WC predicts that Nb3Au (No. 223) (+3% biaxial strain parallel to (111)) (remark: without LO-TO splitting) has a highest-frequency Γ mode without LO–TO splitting of 238 cm-1.

DFT-HSE06 gives wurtzite ZnS (No. 186) (+4.5% [1-100]/[0001] shear strain) (remark: without LO-TO splitting) a highest-frequency Γ mode without LO–TO splitting of 334 cm-1. Experiment gives unstrained ZnS (F-43m) a highest zone-centre phonon of 277 cm⁻¹ (Raman scattering at room temperature).